Calculated properties

compound  symmetry  system  measured  theory  remark  result
TiSiO4  F-43m  -  -  DFT-LDA  -  incompressibility 122 GPa
Hg2Pb3Se5  C2/m  -  -  revTPSS  doubtful: it includes the strain energy of another functional's geometry  formation energy per atom -0.4 eV per atom
GeBi2Te4  -  nanosheet  -  PBE0@PBE  -  computed electronic band gap 1.3 eV
Pt2RbCs3Cl12  P-4m2  +6.75% shear strain between [001] and [100]  -  DFT (PBE)  without LO-TO splitting  highest phonon wavenumber at q = 0 (without LO–TO splitting) 318 cm-1
3C-SiC  -  -  volume 10.35 Å³/atom (diffraction)  PBE+rVV10L  -  V/N 10 Å³/atom
B2 AlRu  Pm-3m  +2.4% biaxial strain in the (001) plane  -  DFT (PBE)  -  lowest q = 0 optical phonon frequency ν_opt (minus sign if imaginary) 285.8 cm-1
Hf2YLiO6  P4/mmm  -  -  MACE-MPA-0 (machine-learned potential)  without LO-TO splitting  highest phonon wavenumber at q = 0 (without LO–TO splitting) 826 cm-1
Sn2CGe  P63mc  +2% biaxial strain in the (0001) plane, other dimensions held  -  DFT-LDA  -  computed electronic band gap 0.0 eV
Cr2HfN3  I4/mmm  -  -  r2SCAN meta-GGA  -  N(E) within ~0.2 eV of E_F 0.226 states/eV per atom; spin polarisation near the Fermi level 15.77 %; largest on-site spin moment 2.869 Bohr magnetons
SnPb2Sb2Te6  R3m  -  -  r2SCAN meta-GGA  -  N(E) within ~0.4 eV of E_F 0.214 states/eV per atom
Ti2HfPb3O9  Cmmm  at 6 GPa  -  r2SCAN meta-GGA  -  V/N 12 Å³/atom
Ge3C  P-4m2  -  -  PET-MAD-S 1.6 (machine-learned potential)  -  V/N 17 Å³/atom
Zn4S2SeTe  P3m1  P3m1 order with 20% unlike pairs  -  DFT (PBEsol)  doubtful: the gap is so narrow that the bands may be crossed or inverted  computed electronic band gap 0.1 eV
zinc-blende Si0.5Ge0.5  -  at 1 GPa  -  GFN1-xTB (tight binding)  -  V/N 23 Å³/atom
CuYOS  Pmm2  +0.8% biaxial strain in the (001) plane  -  DFT (PBEsol)  without LO-TO splitting  highest phonon wavenumber at q = 0 (without LO–TO splitting) 461 cm-1
TiSe2  -  sheet, +1.5% biaxial strain in its plane  -  r2SCAN meta-GGA  doubtful  E_vac − E_F 5.4 eV
Co3Pd3Si2Ge  Pm  +4.5% shear strain between [001] and [010]  -  DFT (PBEsol)  -  average nearest-neighbor distance ⟨d_NN⟩ 2.299 Å; shortest center-to-vertex distance in the Si coordination polyhedron 2.200 Å; maximum first-shell bond length around silicon 2.781 Å
YSc4InN6  Cm  -  -  r2SCAN meta-GGA  -  V/N 12 Å³/atom
cubic perovskite TiSrO3  -  -  highest zone-centre phonon 544 cm⁻¹ (cubic perovskite, single crystal, 300 K, infrared ellipsometry)  PET-OMat-S (machine-learned potential)  without LO-TO splitting  highest phonon wavenumber at q = 0 (without LO–TO splitting) 509 cm-1
ScB5N6  P-6m2  -  -  DFT-LDA  -  N(E) within ~0.4 eV of E_F 0.119 states/eV per atom
Mg4Hg2Se5Te  P3m1  -  -  SevenNet-l3i5 (machine-learned potential)  -  incompressibility 41 GPa
Ni4GePt  P-6m2  -  -  r2SCAN meta-GGA  -  formation energy per atom -0.1 eV per atom
LuBiAl2O6  P4/mmm  -  -  SevenNet-0 (machine-learned potential)  -  V/N 10 Å³/atom
Mo3ZrTe8  Pm  at 0.5 GPa  -  rVV10  -  N(E) within ~0.4 eV of E_F 0.518 states/eV per atom